First-principles data

Crystal & Space group & System & Functional & Remark & Result & measured \\
\hline
barium protactinium uranium oxide BaPaUO$_6$ & P4/nmm & - & r2SCAN+U & the magnetic order is undecided & largest atom-resolved magnetic moment 0.89 μB; net magnetization 0.00 T; lowest energy among non-FM spin configurations, referenced to FM 0.0 meV per magnetic atom & - \\
BaSrNH & R3m & - & r2SCANh & - & net spin moment 0.00 μ_B/atom & - \\
LaCoNi4 & P6/mmm & - & r2SCAN & - & ρ$_{calc}$ 8.48 g cm⁻³; E$_{coh}$ per atom 4.70 eV per atom & - \\
RbFeF5 & Cm & - & r2SCAN+U & - & calculated E$_g$ (direct) 1.87 eV & - \\
NiAl3 & Pnma & - & r2SCAN & - & heat of formation -0.41 eV per atom & formation enthalpy = -150.7 kJ/mol (ε) \\
CoMnF8 & C2/m & - & r2SCAN+U & - & largest atom-resolved magnetic moment 2.37 μB; net magnetization 0.40 T & - \\
iron chromium sulfide Fe$_3$Cr$_8$S$_{16}$ & P$\bar{4}$m2 & element: Fe & r2SCAN+U+V & - & average linear-response Hubbard U (r2SCAN) 5.67 eV; mean extended Hubbard parameter V for metal–ligand pairs (r2SCAN, linear response) 0.61 eV & - \\
Rb$_2$B$_{11}$C & P4mm & - & r2SCAN & - & heat of formation -0.06 eV per atom & - \\
thallium cadmium selenide Tl$_2$Cd$_3$Se$_4$ & P$\bar{3}$m1 & - & HSE06 & - & calculated energy gap 1.08 eV & - \\
strontium bismuth telluride Sr$_2$Bi$_2$Te$_5$ & P$\bar{3}$m1 & - & r2SCAN+rVV10 & - & heat of formation -1.02 eV per atom & - \\
Ag3AsS4 & Pmn21 & - & PBE & - & volume 23.2 Å^3/atom & volume = 22.33 Å³/atom (diffraction) \\
Ta$_3$C$_2$N & R3m & - & r2SCAN & - & ρ$_{calc}$ 14.56 g cm⁻³; decomposition energy (negative if stable) 66 meV per atom; E$_{coh}$ per atom 8.16 eV per atom; density of states at the Fermi level 0.22 per eV per atom & - \\
calcium cadmium oxide CaCdO$_2$ & I4$_1$/amd & (001) surface plane, against: water & r2SCAN & - & VBM depth below vacuum (semi-local functional) 4.36 eV; electron affinity (semilocal DFT) 2.60 eV & - \\
rubidium magnesium fluoride Rb$_3$Mg$_2$F$_7$ & I4/mmm & - & PBE0 & - & heat of formation -3.29 eV per atom & - \\
Lu2TaO4(AsO4) & I-4m2 & - & HSE06 & - & calculated E$_g$ (direct) 5.91 eV & - \\
tetragonal RbK4NaO3 & P4/nmm, #129 & - & HSE06 & - & calculated energy gap 3.16 eV & - \\
cobalt sulfide CoS & F$\bar{4}$3m & - & r2SCAN+rVV10 & - & volume 18.7 Å^3/atom & CoS (P63/mmc): volume = 12.66 Å³/atom (diffraction) \\
Ca3PbSe4 & Pm-3m & - & r2SCAN & - & mass of selenium liberated in step 1 relative to initial sample mass 12.3 % & - \\
barium beryllium oxide BaBe$_2$O$_3$ & P6$_3$/mmc & - & r2SCAN+rVV10 & - & net spin moment 0.00 μ_B/atom & - \\
NaFe(TeO$_3$)(OH)$_2$ & Ima2 & - & r2SCAN+U & - & calculated E$_g$ (direct) 2.41 eV & - \\
magnesium zinc selenide MgZnSe$_2$ & I$\bar{4}$2d & - & HSE06 & - & calculated E$_g$ (direct) 2.97 eV; ρ$_{calc}$ 4.15 g cm⁻³; decomposition energy (negative if stable) 12 meV per atom & - \\
monoclinic UC2Te & C2/m, #12 & - & r2SCAN & - & largest atom-resolved magnetic moment 2.57 μB; net magnetization 0.00 T; absolute spin polarisation at the Fermi level 0.0 % & - \\
ReMn intermetallic & Fd$\bar{3}$m & - & r2SCAN & - & volume 14.0 Å^3/atom & - \\
TiMoCN & R3m & - & r2SCAN & - & volume 10.0 Å^3/atom & - \\